Ni6RuCu (P4/mmm, #123) / r²SCAN / calculated band-gap energy: 0.00 eV
BaSiN2 (Pnma, #62) / HSE / calculated band-gap energy: 3.01 eV [lab value: BaSiN2 (Cmce): band gap 4.1 eV (powder, diffuse reflectance)]
Rb3NiO3 (Cmcm, #63) / HSE / calculated band-gap energy: 2.81 eV
Ra3Bi2O6 (I4/mmm, #139) / HSE / calculated band-gap energy: 1.29 eV
Ba3HfV2O9 (C2) / HSE / calculated band-gap energy: 2.58 eV
K2CaZr3O8 (R3m, #160) / r²SCAN / calculated band-gap energy: 4.71 eV
BaAgAu4In2 (R-3m, #166) / r²SCAN / calculated band-gap energy: 0.00 eV
Cs2TlCd2F7 (I4/mmm, #139) / HSE / calculated band-gap energy: 5.75 eV
C11H11ClN2O2S (P-1, #2) / HSE / calculated band-gap energy: 3.91 eV
BaSrNiF6 (P-31c, #163) / r²SCAN+U / calculated band-gap energy: 5.50 eV
C10H9N3O2 (P21, #4) / HSE / calculated band-gap energy: 4.68 eV
Ba4TbPd3O12 (C2/m, #12) / r²SCAN (remark: 4f levels left out) / calculated band-gap energy: 0.00 eV